Simulation summary

With r2SCAN, we obtain for Y₃PuGe₃ (yttrium plutonium germanide) (space group R3c, #161) an average energy of a set of vacancies of 2.39 eV.
With r2SCAN+rVV10, we obtain for Sr₂MgIn₃ intermetallic (space group Fmmm, #69) a magnetic moment of 0.00 Bohr magnetons per atom.
Calculations on SrPb₂V₂O₈ (strontium lead vanadium oxide) (space group R-3m, #166) with r2SCAN yield a formation enthalpy of -2.41 eV atom⁻¹.
With r2SCAN+rVV10, we obtain for HgZnSe2 (space group Pna21) a hydrogenic donor ionization energy ED of 3.6 meV, an effective donor Bohr radius aD of 139.4 Å and a static dielectric constant for point-charge screening of 14.5.
Calculations on the (010) facet of KCu₄Au₄ intermetallic (space group Cmmm, #65) with r2SCAN+rVV10 yield a surface energy γ of 0.54 J m-2.
Calculations on Sr₁₆PdSn₇O₃₂ (strontium palladium tin oxide) (space group P2/m, #10) with r2SCANh yield a cell volume per atom of 14.6 Å3/atom.
Calculations on the (31-1) facet of Ca₂Hf₃O₈ (calcium hafnium oxide) (space group C2/m, #12) with r2SCAN yield a surface energy γ of 0.98 J m-2.
Experiment gives SrAl2O4 (P21) an optical gap of 6.5 eV (onset of fundamental absorption in VUV spectra). With HSE06, we obtain for SrAl2O4 (space group C2) a theoretical bandgap energy of 5.90 eV.
Calculations on LaCo₂Al₂ intermetallic (space group I4/mmm, #139) with r2SCAN yield a formation enthalpy of -0.35 eV atom⁻¹.
With r2SCAN, we obtain for the (01-12) facet of Hf₂Ru₅Ga₂ intermetallic (space group P3m1, #156) a surface energy γ of 2.40 J m-2.
Calculations on the (112) facet of AcNi₂Sb₂ (actinium nickel antimonide) (space group P4/nmm, #129) (ISPIN = 1) with r2SCAN yield a surface energy γ of 0.84 J m-2.
Calculations on LiScTe₂ (lithium scandium telluride) (space group Fd-3m, #227) with r2SCAN yield a bulk elastic modulus of 39 GPa.